Calculated properties

According to PET-OMat-S (machine-learned potential), Zr4CN3 (Pm-3m) has an atomic volume of 12.4 Å3/atom.
At the DFT (PBE) level, TiW2 (P-3m1, no. 164) shows a N(E) within ~0.4 eV of EF of 0.912 states/eV per atom.
At the r2SCAN meta-GGA level, β-MoSi2 (P6222) shows a unit-cell edge length a of 4.588 Å and a lattice constant c of 6.579 Å. As measured, MoSi2 (P6222) has a = 4.596, c = 6.55 Å (β, CrSi2 type).
According to MACE-MPA-0 (machine-learned potential), In2PO5 (P-1, no. 2) has an atomic volume of 13.2 Å3/atom. Measurements on it find a volume of 12.28 Å³/atom (diffraction).
At the r²SCAN+rVV10 level, a neutral Lu interstitial in fluorite-type LuH2 (Fm-3m) (24-atom cell) (remark: doubtful) shows a N(E) within ~0.4 eV of EF of 0.297 states/eV per atom.
At the PW91 level, NaSbTeSe (P2/m, no. 10) (remark: doubtful) shows a harmonic average of the effective mass of holes over crystal directions of 0.557 m₀.
According to DFT (PBEsol), the (010) surface of In2SbAs (Cm) (20.1 Å film) has an electron affinity χ of 4.35 eV.
According to HSE06@PBE, the (010) surface of M'-YTaO4 (P2/c) (5.4 Å film) has an ionization potential (IP) of 8.90 eV.
At the r²SCAN+D3(BJ) level, an isolated sheet of MoSeTe (R3m, no. 160) (N = 2 layers) (remark: doubtful) shows a harmonic average of the effective mass of holes over crystal directions of 1.629 m₀.
At the DFT (PBEsol) level, the (110) surface of MnFe (P4/mmm) (3.4 Å film) (remark: doubtful) shows an average distance from each atom to its closest neighbor of 2.232 Å, a slab thickness d between the centres of the outermost atoms of 1.496 Å and a minimum nearest-neighbour distance of 2.214 Å.
According to r2SCAN meta-GGA, a F atom occupying an O lattice site in TiO2 (P6_422, no. 181) (doped with 5.56% fluorine) has a unit-cell edge length a of 5.714 Å, a lattice constant c of 6.295 Å, a ⟨dNN⟩ (dopant site, 2-fold coordination) of 1.941 Å and a relative change in volume per atom of 0.937 %.
At the r2SCAN meta-GGA level, CrF3(10-10) surface (R-3c, no. 167) (film 7.1 angstroms in thickness) shows an ionization potential (IP) of 6.91 eV.
According to DFT-LDA, Cd2PCl(11-20) surface (P3m1, no. 156) (film 8.6 angstroms in thickness) has an ionization potential (IP) of 5.54 eV.
At the rev-vdW-DF2 level, HfTaNbC3 (Imm2, no. 44) shows a N(E) within ~0.2 eV of EF of 0.296 states/eV per atom.
According to DFT (PBEsol), the (100) surface of YNi2B2C (I4/mmm) (7.0 Å film) has an E_vac − EF of 4.18 eV.
According to DFT-LDA, the (100) surface of SnSiO4 (P-421m) (8.9 Å film) has an electron affinity χ of 6.07 eV.
According to DFT (PBE), a neutral Sn-site vacancy in KRbSn2O3 (R-3m, no. 166) (relative to the pure elements, supercell of 28 atoms) has a ΔEf of 3.93 eV.
According to revPBE+D3(BJ), a Cd atom occupying a Hg lattice site (1-fold site) in Hg2Ga2Se3Te (P3m1, no. 156) (doped with 25% cadmium) has a N(E) within ~0.4 eV of EF of 0.438 states/eV per atom.
According to RPBE, ilmenite-type MgGeO3(0001) surface (film 9.2 angstroms in thickness) has an ionization potential (IP) of 5.75 eV.
According to r²SCAN+rVV10, a Re atom occupying a Mo lattice site (site 1 of 3) in WMo3S4Te4 (P3m1, no. 156) (1/9 substitution) (remark: doubtful: the moment doesn't fit the electron count, so bands are partly filled on this k-mesh) has a total spin moment per cell of 0.647 μB and a maximum spin magnetic moment on a single atom of 0.196 μB.
At the DFT (PBEsol) level, BiSbSe2Te (R3m) shows a conduction-band effective mass of 0.13 m₀.
At the r²SCAN+D3(BJ) level, a Se atom occupying a S lattice site (site 1 of 2) in 3R-WS2 (1/24 substitution) shows a substitution energy E_sub of 0.59 eV.
At the DFT (PBEsol) level, In2Ga2AlAs5(100) surface (Imm2, no. 44) (film 8.2 angstroms in thickness) shows an average distance from each atom to its closest neighbor of 2.484 Å, a slab thickness d between the centres of the outermost atoms of 7.098 Å and a minimum nearest-neighbour distance of 2.425 Å.
According to DFT-LDA, neutral antisite S on the Nb sublattice in a sheet of NbS2 (36-atom simulation cell, S-rich chemical potentials) (remark: doubtful: it includes the strain energy of another functional's geometry) has a ΔEf of 0.63 eV.